{"compound": "Pt₄Cu", "space_group": "I4/m", "system": "-0.8% equibiaxial strain in (001)", "method": "HSE", "lowest q = 0 optical phonon frequency ν_opt (minus sign if imaginary) [cm^-1]": 104.9}
{"compound": "Nb₂W₂S₄Te₃Se", "space_group": "Pm", "method": "r2SCAN+rVV10", "mass density [g/cc]": 7.203, "mean nearest-neighbour distance [angstrom]": 2.531, "cell length a [angstrom]": 5.901, "unit-cell parameter b [angstrom]": 3.408, "lattice constant c [angstrom]": 13.26, "cell angle beta (conventional cell) [°]": 98.57}
{"compound": "HfZr2SnO8", "space_group": "P-42m", "method": "r2SCAN+D3(BJ)-ATM", "mean electronic dielectric constant ε_∞": 4.909, "long-wavelength refractive index n_∞ averaged over polarisation directions": 2.216, "n_e − n_o": -0.009}
{"compound": "Zn₄BaGe₂Si", "space_group": "P4/mmm", "method": "GGA-PBEsol", "mass density [g/cc]": 6.210, "mean nearest-neighbour distance [angstrom]": 2.667, "cell length a [angstrom]": 4.451, "lattice constant c [angstrom]": 7.722, "mean distance d_avg of the 4 nearest atoms from the Zn site [angstrom]": 2.575}
{"compound": "Ga₂Ru", "space_group": "Fddd", "lab value": "a = 8.19, c = 8.712 Å (orthorhombic TiSi2 type, ceramic, powder XRD, on the paper's own axes)", "method": "HSE", "cell length a [angstrom]": 4.725, "unit-cell parameter b [angstrom]": 8.167, "lattice constant c [angstrom]": 8.674, "mass density [g/cc]": 9.546, "mean nearest-neighbour distance [angstrom]": 2.554, "shortest bond length from Ru to its first coordination sphere [angstrom]": 2.554}
{"compound": "Hg₃ZnTe₄", "space_group": "P-43m", "method": "SG4", "lowest q = 0 optical phonon frequency ν_opt (minus sign if imaginary) [cm^-1]": 16.74}
{"compound": "InPdScMg", "space_group": "F-43m", "method": "HSE", "calculated E_g [eV]": 0.00}
{"compound": "SrCaRu2Si2", "space_group": "P4mm", "method": "TPSS", "average DOS within approximately ±0.4 eV of the Fermi level [states/eV per atom]": 0.431}